Calculated properties

According to PET-OMat-S (machine-learned potential), InB2Sb3 in Imm2 has a formation energy per atom of 0.37 eV per atom. At the r2SCAN level, intermetallic Co2Pd3Ni2 in R3m shows a density of states within about 0.2 eV of the Fermi energy of 1.056 states/eV per atom, a spin polarization around the Fermi energy of -73.69 % and a max. atomic spin moment m_s of 2.150 μB. According to HSE06, Zn2GeO4 in R-3 has an a-axis lattice constant of 14.30 angstrom, a unit-cell parameter c of 9.552 angstrom, a ρ of 4.726 g/cm3, a mean NN distance of 1.809 angstrom, a min. Zn–1NN distance of 1.947 angstrom and a longest Zn bond length in the first coordination shell of 1.986 angstrom. Experimentally, it has a = 14.27, c = 9.581 Å (diffraction) and a density of 4.823 g/cm³ (R-3). According to rVV10, SnHfS2Se2 in Cm has a calculated electronic band gap of 0.00 eV. According to PBEsol+SOC, La2Co3RuGe4 (lanthanum cobalt ruthenium germanide) in P-4m2 has a density of states within about 0.2 eV of the Fermi energy of 0.642 states/eV per atom, a max. atomic spin moment m_s of 0.615 μB and a largest absolute orbital contribution to an atom's magnetic moment of 0.036 μB. According to r2SCAN, Fe3NiN4 (iron nickel nitride) in P-43m (remark: doubtful: two programs disagree under PBEsol) has a formation energy per atom of 0.01 eV per atom. According to PBEsol, Ti4CrN4 in I4/m (+3.6% biaxial strain in the (001) plane, other dimensions held) has a magnetic moment of 0.14 μB per atom. According to HSE06, intermetallic Rh6Cu3AlIn2 in C2/m (remark: doubtful: it includes the strain energy of another functional's geometry) has a formation energy per atom of -0.39 eV per atom. At the PET-OMat-S (machine-learned potential) level, GdAgGe (gadolinium silver germanide) in P6_3/mmc shows a Voigt–Reuss–Hill shear modulus of 43.33 GPa, a VRH Young's modulus of 108.5 GPa, a c11 of 158.6 GPa, a c12 of 65.08 GPa, a c13 of 41.67 GPa and a c33 of 83.90 GPa. At the rev-vdW-DF2 level, SnAu2H8 (tin gold hydride) in P-1 (uniaxially strained by -0.8% along [100]) shows an E_strained − E_unstrained of 0.140 meV/atom and a uniaxial normal stress (compression negative) of -0.247 GPa. According to r2SCAN, Ti4Al2Sn5Ge (titanium aluminum tin germanide) in Cm has a ρ of 6.604 g/cm3, a mean NN distance of 2.797 angstrom, an a-axis lattice constant of 7.773 angstrom, a unit cell dimension b of 7.945 angstrom, a unit-cell parameter c of 7.673 angstrom and a conventional unit cell angle β of 104.7 °. At the r2SCAN level, AgHF2 in P63/mmc shows a volume of 14.0 Å³ per atom. At the r2SCAN level, Cr2Sc2CSi2 in C2/m (16 GPa) shows a density of states within about 0.2 eV of the Fermi energy of 0.312 states/eV per atom. According to PBEsol, Al5InAs3Sb3 in P3m1 has an effective mass of electrons of 0.07 m_e. According to LAK, Mo2VSi2 (molybdenum vanadium silicide) in P4/mbm ((001) biaxial strain, ε = -2.4%) has a density of states within about 0.2 eV of the Fermi energy of 0.650 states/eV per atom. According to r2SCAN, L12 Al3Pu (remark: not the ground state) has a density of states within about 0.2 eV of the Fermi energy of 1.304 states/eV per atom, a mean carrier speed at the Fermi energy of 2.320 10⁵ m/s, a spin polarization around the Fermi energy of 69.61 % and a max. atomic spin moment m_s of 5.057 μB. At the r2SCAN level, Tl2LiMnH6 in P-3m1 (at 4 GPa) shows a volume of 11.1 Å³ per atom. According to r2SCAN, intermetallic LaFe2Ga in P6_3/mmc has a ρ of 6.701 g/cm3. According to MACE-MPA-0 (machine-learned potential), Zn2PbAs3 (zinc lead arsenide) in Cm has a formation energy per atom of -0.03 eV per atom. According to PET-OMat-S (machine-learned potential), AlB2-type USi2 ((10-10) biaxial strain, ε = +2%) has a volume of 18.2 Å³ per atom. Experiment gives unstrained USi2 (P6/mmm) a volume of 20.08 Å³/atom (diffraction). According to r2SCAN, CdSnAs2 in Ama2 (+0.75% biaxial strain in the (001) plane) has a density of states within about 0.4 eV of the Fermi energy of 0.106 states/eV per atom, an E_strained − E_unstrained of 0.528 meV/atom and a half-trace of the in-plane stress tensor (compression negative) of 0.466 GPa. According to HSE06, intermetallic PtMn in P4/mmm (uniaxially strained by +0.75% along [100]) has an E_strained − E_unstrained of 0.535 meV/atom and a uniaxial normal stress (compression negative) of 1.229 GPa. At the HSE06+D3(BJ) level, TaNb2MoS8 (tantalum niobium molybdenum sulfide) in Pmm2 (uniaxially strained by +0.5% along [100]) shows a calculated electronic band gap of 0.00 eV. At the r2SCAN+D3(BJ) level, C24H16F4I2N2 in P-1 (uniaxially strained by +1.2% along [010]) (remark: doubtful: the k-points may have missed a band edge, or a crossing of bands) shows an effective mass of electrons of 7.18 m_e.